Simulation summary

Task: estimate the vdW-DF-C09 result for MgCdSe2 (P3m1) (remark: without LO-TO splitting).
Answer: ω_max(Γ) 285 cm⁻¹

Q: What does PBE+D4 give for beta-HgS (F-43m, cubic) (remark: without LO-TO splitting)?
A: The ω_max(Γ) is 167 cm⁻¹.
Experimentally, HgS (F-43m) has a highest zone-centre phonon of 177 cm⁻¹ (film, optical spectra).

Q: What does MACE-MPA-0 (machine-learned potential) give for Th2PdAu3 (P-6m2, hexagonal) (remark: without LO-TO splitting)?
A: The ω_max(Γ) is 138 cm⁻¹.

Task: estimate the DFT (PBEsol) result for InLiO (P4/mmm) (+0.5% biaxial strain in the (001) plane) (remark: without LO-TO splitting).
Answer: ω_max(Γ) 367 cm⁻¹

Q: What does MACE-MPA-0 (machine-learned potential) give for In3Al2P5 (R3m, rhombohedral) (remark: without LO-TO splitting)?
A: The ω_max(Γ) is 430 cm⁻¹.

Q: What does GFN1-xTB (tight binding) give for zinc-blende AlAs (F-43m) (+0.75% uniaxial strain along [111]) (remark: without LO-TO splitting)?
A: The ω_max(Γ) is 336 cm⁻¹.
When unstrained AlAs (zinc blende, F-43m) is measured, the highest zone-centre phonon is 363 cm⁻¹ (Raman).

Task: estimate the MACE-MPA-0 (machine-learned potential) result for Lu2CoIn3 (P63/mmc, hexagonal) (remark: without LO-TO splitting).
Answer: ω_max(Γ) 224 cm⁻¹

Q: What does rev-vdW-DF2 give for a sheet of ZrSnS4 (+1.6% uniaxial strain in its plane, at right angles to a shortest lattice vector) (remark: without LO-TO splitting)?
A: The ω_max(Γ) is 335 cm⁻¹.

Q: What does PET-OMat-S (machine-learned potential) give for SnGe7Si4 (Cm) (remark: without LO-TO splitting)?
A: The ω_max(Γ) is 438 cm⁻¹.

Q: What does DFT (PBEsol) give for Ca2TiSnO6 (P4mm, tetragonal) (fixed Pb2TiSnO6 cell) (remark: without LO-TO splitting)?
A: The ω_max(Γ) is 775 cm⁻¹.

Task: estimate the RPBE result for SrAuAs (P63/mmc, hexagonal) (+3% (10-10) biaxial strain) (remark: doubtful: the k-mesh, or the interpolation on it, may be too coarse; without LO-TO splitting).
Answer: ω_max(Γ) 128 cm⁻¹

Task: estimate the PET-OMAD-S+D3(BJ) (machine-learned potential) result for MoW3S6Se2 (Cm, monoclinic) (remark: without LO-TO splitting).
Answer: ω_max(Γ) 440 cm⁻¹